{"formula": "cubic perovskite yttrium monoaluminate", "case": "pressurized to 20 GPa", "xc": "SevenNet-0+D3(BJ) (machine-learned potential)", "mean atomic volume [Å³/atom]": 9.3, "measured": "YAlO3 (P63/mmc) at ambient pressure: volume 12.34 Å³/atom (diffraction)"}
{"formula": "Ba₂Hf₂Se₃Te₃", "sg": "P-6m2", "case": "pressurized to 1 GPa", "xc": "DFT-PBE", "mean atomic volume [Å³/atom]": 31.4}
{"formula": "monoclinic hafnium(IV) oxide", "sg": "P2₁/c", "case": "under uniaxial strain of +2% in the [010] direction", "xc": "DFT-PBEsol", "mean atomic volume [Å³/atom]": 11.3, "measured": "unstrained HfO2 (P21/c): volume 11.53 Å³/atom (diffraction)"}
{"formula": "hexagonal Ni2In", "sg": "P63/mmc", "xc": "SevenNet-0 (machine-learned potential)", "mean atomic volume [Å³/atom]": 14.0, "measured": "volume 12.97 Å³/atom (diffraction)"}
{"formula": "Li₃Pd", "sg": "I4/mmm", "xc": "PW91", "mean atomic volume [Å³/atom]": 14.9, "measured": "Li3Pd (Fm-3m): volume 14.80 Å³/atom (diffraction)"}
{"formula": "MnFePt₆", "sg": "P4/mmm", "xc": "RPBE", "mean atomic volume [Å³/atom]": 15.4}
{"formula": "MgZnSnO₄", "sg": "Imma", "case": "+0.8% (001) biaxial strain", "xc": "rigid-ion Morse (force field)", "mean atomic volume [Å³/atom]": 11.4}
{"formula": "willemite-II trisilicon tetranitride", "xc": "PET-OMat-S+D3(BJ) (machine-learned potential)", "mean atomic volume [Å³/atom]": 9.6, "measured": "Si3N4 (P63/m): volume 10.39 Å³/atom (200 K, diffraction)"}
{"formula": "CSi₃", "sg": "P3m1", "case": "under uniaxial strain of +1% in the [0001] direction", "xc": "GFN1-xTB (tight binding)", "mean atomic volume [Å³/atom]": 16.4}
{"formula": "CoNiCu", "sg": "C2", "case": "-1.5% biaxial strain in the (010) plane", "xc": "EAM (force field)", "mean atomic volume [Å³/atom]": 11.1}
{"formula": "CaMnSSe", "sg": "R3m", "xc": "DFT-PBEsol", "remark": "not the ground state", "mean atomic volume [Å³/atom]": 20.6}
{"formula": "Sc₂AlBi₃", "sg": "P-6m2", "xc": "DFT-PBE", "mean atomic volume [Å³/atom]": 27.9}
{"formula": "AlSb (aluminium antimonide)", "sg": "F-43m", "xc": "DFT-PBE", "mean atomic volume [Å³/atom]": 30.1, "measured": "volume 28.86 Å³/atom (diffraction)"}
{"formula": "BaSr₂Zr₃O₉", "sg": "P4/mmm", "xc": "SevenNet-0 (machine-learned potential)", "mean atomic volume [Å³/atom]": 15.0}
{"formula": "Pb₂Si₂CGe₃", "sg": "Cmm2", "xc": "DFT (LDA)", "mean atomic volume [Å³/atom]": 22.0}
{"formula": "CaZn₂Cu₃", "sg": "Cmmm", "case": "under uniaxial strain of +3% in the [100] direction", "xc": "PW91", "mean atomic volume [Å³/atom]": 16.4}
{"formula": "WNi", "sg": "P4/mmm", "xc": "DFT-PBEsol", "mean atomic volume [Å³/atom]": 13.0}
{"formula": "ordered GeS₀.₅Se₁.₅", "sg": "C2", "case": "+1% (100) biaxial strain", "xc": "revPBE", "mean atomic volume [Å³/atom]": 30.7}
{"formula": "In₂GaAlS₆", "sg": "P-6m2", "xc": "AM05", "mean atomic volume [Å³/atom]": 20.7}
{"formula": "Hg₆S₂Se₃Te", "sg": "P3m1", "xc": "DFT-r2SCAN", "mean atomic volume [Å³/atom]": 29.3}
{"formula": "1T-TaS2", "sg": "P-3m1", "case": "at 2 GPa", "xc": "r2SCAN+rVV10", "mean atomic volume [Å³/atom]": 18.7, "measured": "TaS2 (Fmm2) at ambient pressure: volume 35.06 Å³/atom (diffraction)"}
{"formula": "Pb4Nb2O9", "sg": "P-3m1", "case": "at 2 GPa", "xc": "DFT-r2SCAN", "mean atomic volume [Å³/atom]": 15.6}
{"formula": "AuCdSn₂", "sg": "P-6m2", "case": "under uniaxial strain of +1.2% in the [11-20] direction", "xc": "SevenNet-l3i5 (machine-learned potential)", "mean atomic volume [Å³/atom]": 25.7}
{"formula": "MgGeO₃ (magnesium metagermanate)", "sg": "Cm", "case": "under uniaxial strain of -0.5% in the [100] direction", "xc": "DFT-r2SCAN", "mean atomic volume [Å³/atom]": 10.7, "measured": "unstrained MgGeO3 (C2/c): volume 10.88 Å³/atom (293 K, diffraction)"}